DFT results

According to r²SCAN, VNbO5 [Pnma, orthorhombic] has an energy gain on self-trapping of an excess electron of 0.04 eV and an electron polaron level below the CBM of 0.69 eV.
According to r²SCAN, MoZr2CN [P4/nmm, tetragonal] has a volume per atom of 13.3 A^3/atom.
According to r²SCAN, the (112) facet of Rh2Os3NiTa2 [P-4m2, tetragonal] (NSP calculation) has a WF of 5.01 eV.
At the r²SCAN level, MoTiSb [I4/mmm, tetragonal] (remark: the magnetic order is undecided) shows a largest site-resolved magnetic moment of 0.32 μ_B, a magnetic polarization J of 0.00 T, a Fermi-level spin polarization magnitude of 0.00 % and a magnetic energy difference ΔE = E_other − EFM (lowest-energy other order) of 0.0 meV per magnetic atom.
According to r²SCAN, Be3CoTi4 [R-3m, rhombohedral] has a largest site-resolved magnetic moment of 1.52 μ_B, a magnetic polarization J of 0.00 T, a Fermi-level spin polarization magnitude of 0.00 % and a magnetic energy difference ΔE = E_other − EFM (lowest-energy other order) of -7 meV per magnetic atom.
At the r²SCAN level, YTh2CN2 [P-3m1] shows a magnetic moment of 0.00 μ_B/atom.
At the G0W0 with the Bethe-Salpeter equation (from r2SCAN) level, Ti2InLaSb2O12 [P312, trigonal] shows a theoretical optical gap E_opt from G_0W_0 plus the Bethe-Salpeter equation of 4.19 eV and a theoretical exciton binding energy Eb accounted for in the optical band gap of 0.75 eV.
At the r2SCAN+rVV10 level, CuInSe2 (copper indium diselenide) [C2/m, monoclinic] shows an E_form of -0.46 eV per atom. Experimentally, CuInSe2 (I-42d) has a formation enthalpy of -200 kJ/mol.
At the r²SCAN level, Sr15Ag4O24 [P2] shows a D_calc of 5.39 g cm⁻³ and an atomization energy per atom of 4.59 eV per atom.
According to r²SCAN, Zr4HfGe3 [I4/mcm, tetragonal] has a product of bulk resistivity and electron mean free path of 27.0 10⁻¹⁶ Ω m², a ρ0λ along the optimal transport axis of 16.0 10⁻¹⁶ Ω m², a resistivity scaling figure of merit ρ0 × λ (worst axis) of 41.4 10⁻¹⁶ Ω m² and a net transport spin polarization along the majority-spin direction of 0.00 %.
According to r²SCAN, Ag3NaGe2O6 [P6_322, hexagonal] has a D_calc of 6.72 g cm⁻³, an energy relative to competing phases of -25 meV atom⁻¹ and an atomization energy per atom of 4.14 eV per atom.
At the r2SCAN+rVV10 level, InZn2CuTe2Se2 [C2, monoclinic] shows a volume per atom of 26.1 A^3/atom.
At the r2SCAN+D4 level, Bi3SbS6 [P2_1/m, monoclinic] shows a shear modulus of elasticity of 15 GPa and a Young's modulus of 41 GPa.
According to r²SCAN, the (10-17) surface of La2ON [R-3m] has a WF of 2.05 eV.
At the r²SCAN level, Zr32N43 [Cm] shows a theoretical VBM–CBM gap of 0.00 eV.
At the G0W0 with spin-orbit coupling level, MgNaSb [P4/nmm, tetragonal] shows a theoretical VBM–CBM gap of 1.89 eV.
At the r²SCAN level, Rh3Co3Ta2 [Im-3m, cubic] shows a D_calc of 13.14 g cm⁻³, an energy relative to competing phases of 38 meV atom⁻¹, an atomization energy per atom of 6.15 eV per atom and an electronic DOS g(EF) of 0.68 per eV per atom.
At the r²SCAN level, BaNiO2 [Cmcm] shows a volume per atom of 15.7 A^3/atom. Experimentally, it has a volume of 15.58 Å³/atom (diffraction).
According to HSE, RaPbS2 [P21/c] has a theoretical VBM–CBM gap of 2.45 eV.
At the r²SCAN level, Ba2NbO4 [I4/mmm] shows a γ (most stable face and termination) of 0.49 J m⁻².
According to r²SCAN, the (001) surface of Zr4SnB2N2 [Pmmn] has a WF of 4.93 eV.
At the r²SCAN level, Zn6Be21GeTe28 [R3] shows a magnetic moment of 0.00 μ_B/atom.
At the r2SCAN+U level, garnet-type V3Sc2Na3O12 shows an E_form of -2.82 eV per atom.
At the r²SCAN level, ZnCdHg2S4 [I-42m, tetragonal] shows a volume per atom of 24.1 A^3/atom.
According to r²SCAN, Co3SeS4 [R3m, rhombohedral] has a D_calc of 4.78 g cm⁻³, an energy relative to competing phases of 82 meV atom⁻¹, an atomization energy per atom of 3.96 eV per atom and an electronic DOS g(EF) of 0.49 per eV per atom.
At the r2SCAN+rVV10 level, Lu2SiO5 (lutetium oxyorthosilicate) [P2_1/c, monoclinic] shows a Debye-averaged speed of sound of 2.85 km s⁻¹, a longitudinal sound velocity along the fastest direction of 6.20 km s⁻¹, a min. single-crystal sound speed (all directions) of 1.46 km s⁻¹, a polycrystalline acoustic impedance of 39.7 MRayl and a Cahill minimum thermal conductivity κ_min at room temperature of 0.97 W/mK.
At the HSE level, Al7LiO2N6 [P-3m1, trigonal] shows a theoretical VBM–CBM gap of 2.82 eV.
According to r2SCAN+rVV10, the (10-11) facet of Ir2Os4La3 [P-3m1, trigonal] has an E_surf of 1.79 J m⁻².
According to r2SCAN+rVV10, the (11-1) facet of ScTaO4 (scandium tantalate) [P2_1/c, monoclinic] has an ionization potential (semilocal DFT) of 7.74 eV and an electron affinity at the semilocal level of 4.59 eV.
At the r²SCAN level, NbSn3OF11 [P1, triclinic] shows a magnetic moment of 0.00 μ_B/atom.
At the GGA-PBEsol level, Ti5ScN3 [C2/m, monoclinic] shows a K0 of 179 GPa.
According to HSE06 with spin-orbit coupling where it matters, averaged at 300 K, over all directions, Mg3SbN [Pm-3m] has an average hole effective mass (HSE06) of 0.34 mₑ.